Computed values

| Formula | Space group | Method | Volume [Å³ per atom] | experiment |
|---|---|---|---|---|
| Ti3AuN | Cmcm | r2SCAN | 14 | - |
| cesium yttrium fluoride Cs₃YF₆ | I4/mmm, tetragonal | r2SCAN0 | 25 | volume 23.21 Å³/atom (diffraction) |
| intermetallic NiRu₂Al₃ | Cmmm, orthorhombic | r2SCAN | 13 | - |
| In₂Ca₂SeS₄ | P3̄m1, trigonal | r2SCAN+rVV10 | 26 | - |
| CaRbBrCl₂ | P4mm, tetragonal | r2SCAN+rVV10 | 32 | - |
| intermetallic Co₅Al₃ | Cmmm, orthorhombic | r2SCAN | 11 | - |
| Sr2MgAg2 | C2/c | r2SCAN | 29 | - |
| ZnSiN₂ (zinc silicon nitride) | Pmc2₁, orthorhombic | r2SCAN | 10 | - |
| lutetium aluminum carbide LuAl₃C₃ | Pbca, orthorhombic | r2SCAN+rVV10 | 12 | - |
| RhSn | P213 | PBEsol | 17 | volume 16.90 Å³/atom (diffraction) |
| titanium niobium carbide Ti₂NbC₃ | Immm, orthorhombic | r2SCAN | 11 | - |
| LaRh2Ge2 | I4/mmm | r2SCAN | 19 | - |